Computed values

Calculations on the (11$\bar{2}$0) MgCdZnO$_{3}$ surface (P3m1) (9.4 Å thick layer) with SevenNet-l3i5 (machine-learned potential) yield a surface energy of 1.22 J/m².
With SevenNet-0 (machine-learned potential), we obtain for Zr$_{2}$TaRuO$_{8}$ (Imm2) an enthalpy of formation of -2.64 eV/atom.
Calculations on an atomically thin sheet of CdCl2-type CoCl$_{2}$ (4 ML) with rVV10 yield a mean nearest-neighbour distance of 2.455 Å, a height difference Δz between the highest and lowest atoms of 19.77 Å and an avg. interlayer spacing of 5.696 Å.
In the lab, SnO (P4/nmm) shows an ionisation energy of 4.65 eV (film, p-type, measured in air, photoelectron spectroscopy in air). Calculations on an atomically thin sheet of α-SnO (P4/nmm) (thickness 1 layer) with PBE+D3 yield a valence band maximum below the vacuum level of 5.41 eV.
Calculations on K3TeH (Pm-3m) with PET-MAD-S 1.6 (machine-learned potential) yield an atomic volume of 29.9 A^3/atom.
Calculations on zinc replacing aluminum (next to 9 Al and 3 Nb) in NbMoAl$_{10}$ (R$\bar{3}$) (10% Zn substitution) with r2SCAN yield a density of states within about 0.4 eV of the Fermi energy of 0.376 states/eV per atom.
Experiment gives HfN (Fm-3m) a volume of 11.53 Å³/atom (diffraction). With r2SCAN, we obtain for rock-salt HfN an atomic volume of 11.5 A^3/atom.
With PBEsol, we obtain for a (110) film of TaC (about 8 Å thick, with Ti for the outermost Ta) a mean nearest-neighbour distance of 2.107 Å, a height difference Δz between the highest and lowest atoms of 6.144 Å and a nearest-neighbour separation between a substitutional atom and the host film of 2.044 Å.
With HSE06@PBE, we obtain for WSiO4 (I-4m2) a theoretical widest DOS gap near the Fermi level E$_{F}$ of 2.727 eV and a theoretical ε(lowest unoccupied) − ε(highest occupied) of 2.356 eV.
Calculations on gallium replacing aluminum in zinc-blende AlP (F$\bar{4}$3m) (sublattice concentration 1/16) with LDA (remark: doubtful: it includes the strain energy of another functional's geometry) yield a ΔE$_{sub}$ of 0.44 eV.
Calculations on the (100) La$_{3}$Pb$_{7}$ surface (Cmmm) (9.5 Å thick layer) with r2SCAN yield a surface energy of 0.67 J/m².
Calculations on chlorine replacing sulfur in a sheet of NbS$_{2}$ (sublattice concentration 1/24) with PBEsol yield a work function Φ of 5.51 eV.